Calculated properties

Within optB88-vdW, a (001) slab of GePdY2 (#11) (14.5 Å slab) is found to have a computed band gap of 0.0 eV. ScCr2Te4 (C2/m) was studied in rev-vdW-DF2, where its computed band gap equals 0.0 eV. HfSe8SnTa2 (#10) was studied in rVV10, where its computed band gap equals 0.0 eV. AgCdAlTe3 (Cm) was studied in HISS+SOC, where its computed band gap equals 1.5 eV. Within HISS, a (100) slab of Cd2SSe4Zn3 (#5) (9.1 Å slab) is found to have a computed band gap of 2.3 eV. Within HSE06 hybrid DFT, CdSe3Te2Zn4 (#44) is found to have a computed band gap of 1.8 eV. Within DFT-LDA, NaNiO2 (#14) is found to have a computed band gap of 0.0 eV. A two-dimensional structure of Te2W (#187) (3-layer-thick film) was studied in r2SCAN meta-GGA, where its computed band gap equals 1.1 eV. Experiment gives Te2W (1T' monolayer, Pmn21) a band gap of 0.06 eV (monolayer, film, ARPES). A (100) slab of SScSe (#4) (14.7 Å slab) was studied in DFT (PBEsol) (remark: doubtful: the cells may differ in a second way, such as a distortion that only some of them made, so their differences needn't come from the stated change), where its computed band gap equals 0.6 eV. FeNi5W2 (#139) was studied in HSE06 hybrid DFT, where its computed band gap equals 0.0 eV. Within HSE06 hybrid DFT, a (110) slab of Cu2Sc3 (#123) (9.1 Å slab) is found to have a computed band gap of 0.0 eV. A (11-20) slab of AsB4P2Sb (#160) (6.7 Å slab) was studied in HISS, where its computed band gap equals 1.4 eV. Within HSEsol, Ca2Hf3O8 (C2/m) is found to have a computed band gap of 5.8 eV. Within r2SCAN meta-GGA, Hf4InRh (#123) is found to have a computed band gap of 0.0 eV. Within HSEsol+SOC, CdTe (#59) is found to have a computed band gap of 1.2 eV. When CdTe (F-43m) is measured, the band gap is 1.44 eV (298 K). A two-dimensional structure of Mo2Se6Ta (#8) (1-layer) was studied in rVV10, where its computed band gap equals 0.0 eV. Within SCAN, ScLaSe3 (P21/m) is found to have a computed band gap of 1.2 eV. Within HISS, CdCu2GeSe4 (#31) is found to have a computed band gap of 1.4 eV. Experiment gives it a band gap of 1.2 eV (wurtz-stannite, 300 K, direct). Within HSE03, MoSiZr (#62) is found to have a computed band gap of 0.0 eV. A film, in (110) orientation, of CuHfPd (around 7 angstroms thick, outermost copper swapped out for manganese) was studied in HSE06 hybrid DFT, where its computed band gap equals 0.0 eV. Within HSE06 hybrid DFT, Ag5IrNi (#8) is found to have a computed band gap of 0.0 eV. TaNb2Mo9 (Immm) was studied in HSE06 hybrid DFT, where its computed band gap equals 0.0 eV. PTeY2 (#194) was studied in r2SCAN meta-GGA, where its computed band gap equals 0.0 eV. Within HISS, Ag2Br4Pb (#12) is found to have a computed band gap of 3.9 eV.